{"compound": "ordered AlP0.5As0.5", "space_group": "#8", "method": "GFN1-xTB (tight binding)", "bulk modulus [GPa]": 69}
{"compound": "L12 lanthanum tristannide", "method": "PET-OMat-S (machine-learned potential)", "bulk modulus [GPa]": 53, "experiment": "bulk modulus = 51.5 GPa (295 K, from elastic constants of the neutron phonon dispersion)"}
{"compound": "hcp magnesium", "system": "relaxed from hcp", "method": "PBE", "bulk modulus [GPa]": 37, "experiment": "bulk modulus = 35 GPa (hcp, 298 K)"}
{"compound": "KYCu10 intermetallic", "space_group": "#191", "method": "PET-OMAD-S (machine-learned potential)", "bulk modulus [GPa]": 98}
{"compound": "cubic calcium titanate", "space_group": "#221", "method": "PBE", "bulk modulus [GPa]": 176, "experiment": "CaTiO3 (Pnma): bulk modulus = 176 GPa"}
{"compound": "Co4Mn3Al intermetallic", "space_group": "#229", "method": "MACE-MPA-0 (machine-learned potential)", "bulk modulus [GPa]": 185}
{"compound": "silver gallium aluminum telluride (Ag2GaAlTe4)", "space_group": "#82", "method": "PET-OMat-S (machine-learned potential)", "bulk modulus [GPa]": 41}
{"compound": "Ga4In3As3Sb4", "space_group": "#160", "method": "MACE-MPA-0+D3(BJ) (machine-learned potential)", "bulk modulus [GPa]": 52}
{"compound": "ordered Ge1.5Si1.5N4", "space_group": "#166", "method": "PBEsol", "bulk modulus [GPa]": 272}
{"compound": "B3 beryllium telluride", "method": "PBE", "bulk modulus [GPa]": 57, "experiment": "bulk modulus = 66.8 GPa (zinc blende (B3), powder, 300 K)"}
{"compound": "rock-salt zirconium nitride", "method": "PBE", "bulk modulus [GPa]": 250, "experiment": "bulk modulus = 248 GPa"}
{"compound": "L12 SnPt3", "space_group": "#221", "method": "PBEsol", "bulk modulus [GPa]": 232}
{"compound": "YLi2Te2F", "space_group": "#65", "method": "PET-MAD-S 1.6 (machine-learned potential)", "bulk modulus [GPa]": 43}
{"compound": "ordered PtGe0.125Si0.875", "space_group": "#8", "method": "MACE-MPA-0 (machine-learned potential)", "bulk modulus [GPa]": 187}
{"compound": "ordered Hg0.5Zn0.5S", "space_group": "#186", "method": "PBEsol", "bulk modulus [GPa]": 67}
{"compound": "MnSc3BC3", "space_group": "#8", "method": "SevenNet-0 (machine-learned potential)", "bulk modulus [GPa]": 128}
{"compound": "thallium zinc bromide (Tl2ZnBr4)", "space_group": "#4", "method": "PET-OMat-S (machine-learned potential)", "bulk modulus [GPa]": 8}
{"compound": "K2PdC2", "space_group": "P-3m1", "system": "on the lattice of Rb2PdC2", "method": "r2SCAN", "bulk modulus [GPa]": 26}
{"compound": "lithium silver tin antimonide (LiAgSnSb2)", "space_group": "#115", "method": "PET-OMat-S (machine-learned potential)", "bulk modulus [GPa]": 38}
{"compound": "ordered Ta0.75Nb0.25C", "space_group": "#12", "system": "C2/m atomic arrangement with 46% mixed pairs", "method": "MACE-MPA-0 (machine-learned potential)", "bulk modulus [GPa]": 372}
{"compound": "tin silicide (SnSi11)", "space_group": "#115", "method": "GFN1-xTB (tight binding)", "bulk modulus [GPa]": 82}
{"compound": "ordered In0.75Ga0.25S", "space_group": "#156", "system": "at the lattice parameters of In3GaSe4", "method": "PBE+D3(BJ)", "bulk modulus [GPa]": 12}
{"compound": "LuLaSn6", "space_group": "P4/mmm", "method": "SevenNet-0 (machine-learned potential)", "bulk modulus [GPa]": 56}
{"compound": "Al4Ga4N3As5", "space_group": "#6", "method": "MACE-MPA-0 (machine-learned potential)", "bulk modulus [GPa]": 73}
{"compound": "tantalum molybdenum nitride (Ta5MoN6)", "space_group": "#162", "method": "SevenNet-l3i5 (machine-learned potential)", "bulk modulus [GPa]": 350}
{"compound": "Ga2In2N3As", "space_group": "#6", "method": "GFN1-xTB (tight binding)", "bulk modulus [GPa]": 76}
{"compound": "ordered GeS0.5Se0.5", "space_group": "#166", "method": "PBE", "bulk modulus [GPa]": 61}
{"compound": "silica", "space_group": "#46", "method": "PBEsol", "bulk modulus [GPa]": 26, "experiment": "SiO2 (amorphous, fused silica): bulk modulus = 37 GPa (approximate value)"}
{"compound": "rock-salt silver chloride", "method": "revPBE", "bulk modulus [GPa]": 33, "experiment": "bulk modulus = 43.9 GPa"}
{"compound": "ordered AlP0.375As0.625", "space_group": "#38", "method": "GFN1-xTB (tight binding)", "bulk modulus [GPa]": 69}
{"compound": "half-Heusler SnPdHf", "method": "PBEsol", "bulk modulus [GPa]": 138}
{"compound": "fluorite-type In2Au", "method": "PBEsol", "bulk modulus [GPa]": 73}